First-principles data

Crystal & Space group & System & Functional & Remark & Result & experiment \\
\hline
Na$_{2}$CdSnO$_{4}$ & P2/m & neutral Na on the Sn site (Na$_{\mathrm{Sn}}$), 32-atom supercell & GGA-PBEsol & - & computed widest gap near the Fermi level 1.636 eV; computed gap between filled and empty levels 0.000 eV & - \\
ordered InTe$_{0.25}$Se$_{0.375}$S$_{0.375}$ & Pm & neutral missing S atom (v$_{\mathrm{S}}$) (site 2 of 3), 32-atom supercell & DD-r2SCANH & - & computed widest gap near the Fermi level 1.050 eV; computed gap between filled and empty levels 1.050 eV & - \\
CsCeCuS$_{3}$ & Cmcm & Rb substituting for Cs (Rb$_{\mathrm{Cs}}$), 25% Rb doping & PBE0 & doubtful: differences from other cells or methods may come from unequal k-meshes, smearings or other settings & computed widest gap near the Fermi level 2.637 eV; computed gap between filled and empty levels 2.637 eV & - \\
ordered Hg$_{0.4}$Zn$_{0.6}$Se & Cm & - & HSEsol & - & computed widest gap near the Fermi level 1.089 eV; computed gap between filled and empty levels 1.089 eV & - \\
beta-MgMoO4 & C2/m & Ti substituting for Mg (site 2 of 2), 1 in 4 & HSE & - & computed widest gap near the Fermi level 2.657 eV; computed gap between filled and empty levels 0.946 eV; net spin moment of the cell 2 μB; largest spin moment on one atom 0.821 μB & MgMoO4 (C2/m): optical gap 4.97 eV (the energy at which the edge's Urbach tails converge, from 100 to 500 K, by optical absorption, on a single crystal) \\
Ga$_{4}$Al$_{2}$N$_{5}$P & Cm & neutral Ga on the Al site (Ga$_{\mathrm{Al}}$) (next to 4 N), 36-atom supercell & HSE & - & computed widest gap near the Fermi level 0.922 eV; computed gap between filled and empty levels 0.922 eV & - \\
SnAgLa3S7 & P63 & - & v2-sregTM & - & computed widest gap near the Fermi level 2.178 eV; computed gap between filled and empty levels 2.178 eV & - \\
yttrium monoaluminate (YAlO$_{3}$) & Pnma & Ti substituting for Al (Ti$_{\mathrm{Al}}$), 1 in every 8 substituted & HISS & doubtful & computed widest gap near the Fermi level 4.169 eV & - \\
stannite copper cadmium germanium selenide & - & Ru substituting for Ge (Ru$_{\mathrm{Ge}}$), 1 in every 4 substituted & r2SCAN+rVV10 & - & computed widest gap near the Fermi level 0.272 eV; computed gap between filled and empty levels 0.272 eV & undoped Cu2CdGeSe4 (α, stannite type, I-42m): band gap 1.2 eV \\
Zn6Se5Te & P3m1 & Cl substituting for Se (site 1 of 5), 5% Cl & BEEF-vdW & - & computed widest gap near the Fermi level 0.396 eV; computed gap between filled and empty levels 0.000 eV & - \\
beta-hafnium molybdate & - & Zr substituting for Hf (Zr$_{\mathrm{Hf}}$), 1 in every 4 substituted & HSE & - & computed widest gap near the Fermi level 4.367 eV; computed gap between filled and empty levels 4.367 eV & - \\
Al$_{3}$PAsSb & P3m1 & - & LDA & - & computed widest gap near the Fermi level 0.421 eV; computed gap between filled and empty levels 0.421 eV & - \\
alpha-molybdic anhydride & - & Au substituting for Mo (Au$_{\mathrm{Mo}}$), 12.5% Au doping & rev-vdW-DF2 & doubtful & computed widest gap near the Fermi level 0.311 eV & undoped MoO3 (orthorhombic alpha-MoO3, Pnma): band gap 3.2 eV \\
RbScCr2O8 & C2/m & neutral Cr interstitial, 36-atom cell & PBEsol+U & doubtful & computed widest gap near the Fermi level 0.795 eV & - \\
K$_{2}$PbSnAs$_{2}$ & P3m1 & neutral missing K atom (v$_{\mathrm{K}}$) (3-fold site), 24-atom supercell & DD-r2SCANH & doubtful: the moment doesn't fit the electron count, so bands are partly filled on this k-mesh & computed widest gap near the Fermi level 0.474 eV; computed gap between filled and empty levels 0.000 eV; net spin moment of the cell 0.501 μB; largest spin moment on one atom 0.037 μB & - \\
ordered CdSn$_{0.5}$Ge$_{0.5}$As$_{2}$ & I$\bar{4}$ & neutral missing Cd atom (v$_{\mathrm{Cd}}$) (site 1 of 2), 32-atom supercell & HSE & - & computed widest gap near the Fermi level 0.494 eV; computed gap between filled and empty levels 0.000 eV & - \\